First-principles data

According to r²SCAN, Pb3Cl4Br2 (P-3m1) has a shear modulus (VRH average) of 10.32 GPa, a Hill-averaged Young's modulus of 28.28 GPa, an elastic stiffness constant C11 of 52.63 GPa, an elastic stiffness constant C12 of 28.72 GPa and an elastic stiffness constant C13 of 33.15 GPa.

According to r²SCAN, Pd2BaS4 (P21/m) (+0.8% biaxial strain parallel to (001)) has an electron effective mass of 0.94 m0.

According to PET-OMat-S (machine-learned potential), GaAg5Mn2 (P2/m) has a volume of 17.0 Å³/atom.

At the DFT-LDA level, BAl3SbAs3 (P3m1) shows a density of electronic states g(E) within roughly 0.2 eV on either side of the Fermi level of 0.115 states/eV per atom.

According to r²SCAN, ordered InP0.8Sb0.2 (I-4m2) (-1.5% uniaxial strain parallel to [001]) has a lattice parameter along the a axis of 4.293 Å, a unit-cell parameter c of 29.67 Å, a D_calc of 4.979 g/cm³, an average nearest-neighbor distance of 2.592 Å, a shortest Sb–neighbor distance in the first coordination shell of 2.764 Å and a distance from Sb to its farthest first-shell neighbor of 2.764 Å.

At the DFT-LDA level, BiPd12Y2As (I4/mmm) shows a computed band gap of 0.00 eV.

According to rev-vdW-DF2, SnPbS2 (Amm2) has a ΔE_f of -0.61 eV/atom.

At the DD-RSH-CAM level, C8H18N2Te4 (C2/m) (external pressure of 0.5 GPa) shows a computed min. direct gap of 2.082 eV.

According to PET-OMat-S+D3(BJ) (machine-learned potential), NiPtTi2Si2 (R3m) has an elastic stiffness constant C44 of 83.14 GPa, a Poisson's ratio (Hill) of 0.287, a longitudinal sound velocity v_l (polycrystalline) of 6.219 km s⁻¹, a v_t (polycrystal) of 3.398 km s⁻¹ and a Debye temperature (elastic) of 454.5 K.

At the HSE level, U4Ir4TlIn (P4/m) shows a density of electronic states g(E) within roughly 0.2 eV on either side of the Fermi level of 0.614 states/eV per atom, a spin polarization near E_F of 22.48 % and a largest on-site spin moment of 1.886 μ_B.

According to r²SCAN, Sn4Mn4YLa2 (Immm) (external pressure of 4 GPa) (remark: not the ground state) has a density of electronic states g(E) within roughly 0.4 eV on either side of the Fermi level of 0.699 states/eV per atom, a spin polarization near E_F of -63.62 % and a largest on-site spin moment of 4.012 μ_B.

According to rVV10, C18H12N2O2 (P-1) has a computed band gap of 1.14 eV. In experiments on C18H12N2O2 (P-1), the optical gap is 2.1 eV (film, UV-Vis absorption onset).

At the rVV10 level, PuGe (Pnma) shows a magnetization M of 2.91 μ_B/atom.

According to rVV10, La2GeBr2 (R-3m) has a minimum optical phonon frequency ω_min at the Γ point (imaginary modes negative) of 64.63 cm-1.

According to PET-OMat-S (machine-learned potential), AlPt5 (Cmmm) has a minimum optical phonon frequency ω_min at the Γ point (imaginary modes negative) of 82.25 cm-1.

At the r²SCAN+rVV10 level, TiW2S5Te (Cm) shows a hole effective mass (harmonic mean over directions) of 1.417 m0.